Computed values

Crystal	Symmetry	System	Theory	Remark	Result	expt.
tetragonal ScHfMn4 intermetallic	No. 123	using the ScTiMn4 cell parameters	DFT-PBEsol	-	mean distance to the closest neighbouring atom 2.444 Å; average of the 14 shortest interatomic distances from the Hf site 2.805 Å	-
triclinic C4H16B5NO11	No. 1	-0.75% (001) biaxial strain	r²SCAN+D3(BJ)	doubtful: the cell isn't fully relaxed	mean atomic volume 9 Å³/atom	unstrained C4H16B5NO11 (P1): volume 9.50 Å³/atom (120 K, diffraction)
orthorhombic SbAl4PAs4	No. 44	under an applied pressure of 4 GPa	mBEEF	-	DOS within ~0.2 eV of EF 0.238 states/eV per atom	-
tetragonal lutetium digermanate	No. 96	-	DSH	-	calculated band gap 7.3 eV	-
rhombohedral MgLu2SiO6	No. 148	-	r²SCAN+rVV10	-	formation enthalpy -3.5 eV per atom	-
orthorhombic elemental selenium	No. 67	under an applied pressure of 6 GPa	r²SCAN+D3(BJ)	-	d_max from Se to its first coordination shell 2.225 Å; ΔV/V0 -27.21 %	-
Ga2AlB2N5	Imm2	+5.4% shear strain between [010] and [001]	DFT-HSE06	-	calculated band gap 4.2 eV	-
orthorhombic K3SbO4	No. 44	-	DFT-r2SCAN	-	direction-averaged hole mass mh (harmonic mean) 3.118 m_e	-
tetragonal GdSbO4	No. 88	-	DFT-HSE06	doubtful: it includes the strain energy of another functional's geometry	formation enthalpy -2.3 eV per atom	-
chalcopyrite AGS	-	-	SCAN	-	direction-averaged hole mass mh (harmonic mean) 0.502 m_e; median of the optical transition energies 6.000 eV	-
tetragonal In2SnF4 (indium tin fluoride)	No. 139	-	r²SCAN+rVV10	-	direction-averaged hole mass mh (harmonic mean) 1.039 m_e; median of the optical transition energies 3.514 eV	-
trigonal In7GaSe4S4	No. 156	+0.75% [0001] uniaxial strain	rev-vdW-DF2	-	electron band mass 0.11 m_e	-
monoclinic Pd3CoPtNi5 intermetallic	No. 6	+3% (001) biaxial strain	SevenNet-l3i5 (machine-learned potential)	doubtful: it relaxed to a cell whose proportions differ from the given one's by over 8%	mean atomic volume 13 Å³/atom	-
trigonal Hf3SnS5Te3	No. 156	-	r²SCAN+rVV10	-	DOS within ~0.4 eV of EF 0.209 states/eV per atom	-
orthorhombic zinc germanium dinitride	-	+2.25% axial strain along [100] at fixed cross-section	DFT-PBEsol	-	direction-averaged hole mass mh (harmonic mean) 0.531 m_e; strain energy per atom 5.193 meV per atom; uniaxial stress σ (positive in tension) 7.016 GPa	-
monoclinic NbZrPt2S8 (niobium zirconium platinum sulfide)	No. 12	-	r²SCAN+rVV10	-	average of the 6 shortest interatomic distances from the Zr site 2.556 Å	-